face-centered tetragonal In was studied in GGA-PBEsol, where its calculated bandgap equals 0.0 eV. Measurements on it find a band gap of 0 eV (a metal, no gap).
MnFe₂Ge (P4/mmm) was studied in AM05, where its net magnetic moment μ equals 1.5 μB/atom. As measured, MnFe2Ge (alloy, P63/mmc) has a saturation moment per atom of 1.375 μB (saturation magnetization).
Within PET-MAD-S 1.6 (machine-learned potential), AlNbO₄ (Fd3̄m) is found to have a Voigt–Reuss–Hill shear modulus of 56.87 GPa, an aggregate Young's modulus Y (VRH) of 155.0 GPa, a single-crystal elastic constant C11 of 224.3 GPa, a single-crystal elastic constant C12 of 169.6 GPa, a single-crystal elastic constant C44 of 92.41 GPa and an ω_max(Γ) of the simulation cell of 979.6 cm^-1.
MnRhCoAl (F4̄3m) was studied in GGA-PBEsol, where its Voigt–Reuss–Hill shear modulus equals 105.2 GPa, its aggregate Young's modulus Y (VRH) equals 270.6 GPa, its single-crystal elastic constant C11 equals 302.2 GPa, its single-crystal elastic constant C12 equals 165.5 GPa, its single-crystal elastic constant C44 equals 140.5 GPa and its ω_max(Γ) of the simulation cell equals 329.6 cm^-1.